DFT results

| Crystal | Space group | Case | experiment | Method | Remark | Highest zone-center phonon [cm⁻¹] |
|---|---|---|---|---|---|---|
| As1 Au1 Ca1 | P6_3mc | - | - | BEEF-vdW | without LO-TO splitting | 207 |
| Ba2ScSbO6 | Fm-3m | - | - | DFT-r2SCAN | without LO-TO splitting | 748 |
| zinc sulfide | P3m1 | +2% biaxial strain in (10-10), no Poisson relaxation | unstrained ZnS (F-43m): highest zone-centre phonon = 277 cm⁻¹ (Raman scattering at room temperature) | PET-MAD-S 1.6 (machine-learned potential) | without LO-TO splitting | 327 |
| Al4 As2 N1 P1 | Amm2 | using the Ga4NPAs2 cell parameters | - | PET-MAD-S 1.6 (machine-learned potential) | without LO-TO splitting | 541 |
| F4 O2 Rb2 Se1 | I4/mmm | - | - | DFT-r2SCAN | without LO-TO splitting | 880 |
| Ir5 Pt1 | Cmmm | - | - | HSE12s | without LO-TO splitting | 211 |
| Ga2 I4 Se1 | I4/mmm | - | - | DFT-PBEsol | without LO-TO splitting | 155 |
| tetradymite-type Sb2SeTe2 | R-3m | at 3 GPa | Sb2SeTe2 (rhombohedral tetradymite-type, R-3m) at ambient pressure: highest zone-centre phonon = 168 cm⁻¹ (300 K, polarised micro-Raman) | rVV10 | without LO-TO splitting | 176 |
| Cd2 Hg1 Mg1 Te4 | P-42m | - | - | DFT (LDA) | without LO-TO splitting | 255 |
| Li4RaSb2 | R-3m | -1% biaxial strain in the (0001) plane | - | DFT-PBEsol | without LO-TO splitting | 379 |
| Cl6 Sn1 Zr1 | R-3 | - | - | DFT-r2SCAN | without LO-TO splitting | 324 |
| cubic indium nitride | - | (001)-plane biaxial strain: -2.4% | InN (F-43m): highest zone-centre phonon = 457 cm⁻¹ (film, Raman scattering) | DFT-PBEsol | without LO-TO splitting | 481 |
| cubic tungsten trioxide | - | +3.6% biaxial strain in (111), no Poisson relaxation | - | DFT-HSE06 | without LO-TO splitting | 513 |
| lanthanum diselenide | P2_1/c | - | - | DFT-PBEsol | without LO-TO splitting | 197 |
| NaC2Se2 | C2/m | - | - | DFT-PBEsol | without LO-TO splitting | 1417 |
| BeZn2STe2 | P63mc | -3% biaxial strain in the (11-20) plane | - | DFT-HSE06 | without LO-TO splitting | 616 |
| Be1 K1 N1 | Cmce | - | - | PET-OMat-S (machine-learned potential) | doubtful: it relaxed to a cell whose proportions differ from the given one's by over 8%; without LO-TO splitting | 887 |
| Br2 Cl1 In1 Sr1 | P2_1/m | +2.4% biaxial strain in (001), no Poisson relaxation | - | DFT-r2SCAN | without LO-TO splitting | 175 |
| Al1 Co1 Ge1 | P4/nmm | (110)-plane biaxial strain: +1% | - | DFT-HSE06 | without LO-TO splitting | 357 |
| Cr1 Ga2 Se4 | P-3m1 | using the CrGa2S4 cell parameters | - | rVV10 | without LO-TO splitting | 292 |
| Hf1 Ni1 Zn2 | F-43m | - | - | DFT-HSE06 | without LO-TO splitting | 206 |
| Ag1 Ga1 Se1 Te1 | Cc | P = 6 GPa | - | DFT-PBEsol | without LO-TO splitting | 266 |
| Ni1 V1 | P2_1/m | -1.6% [010] uniaxial strain | - | SevenNet-l3i5 (machine-learned potential) | without LO-TO splitting | 285 |
| Ba1 Ga2 Pt2 Sn4 Sr1 | Amm2 | - | - | DFT-r2SCAN | without LO-TO splitting | 203 |
| MnRh | Pmma | - | - | DFT-PBEsol | not the ground state; doubtful; without LO-TO splitting | 276 |
| As7 Ga6 In1 | I-4m2 | - | - | PET-MAD-S 1.6 (machine-learned potential) | without LO-TO splitting | 279 |
| Ba2 H2 Se1 | I4/mmm | - | - | WC | without LO-TO splitting | 859 |
| C2 Ta1 V2 | R-3m | - | - | DFT-PBEsol | without LO-TO splitting | 651 |
| CsRb2AsF6 | R3 | on the lattice of CsRb2SbF6 | - | DFT-HSE06 | without LO-TO splitting | 516 |
| rubidium iodate | R3m | - | - | PET-OMAD-S (machine-learned potential) | without LO-TO splitting | 657 |
| CsCl-type CsI | Pm-3m | - | highest zone-centre phonon = 63.71 cm⁻¹ (measured phonon dispersion) | DFT (LDA) | without LO-TO splitting | 69 |
| Au3Ag | Pmm2 | at 3 GPa | - | DFT-HSE06 | without LO-TO splitting | 160 |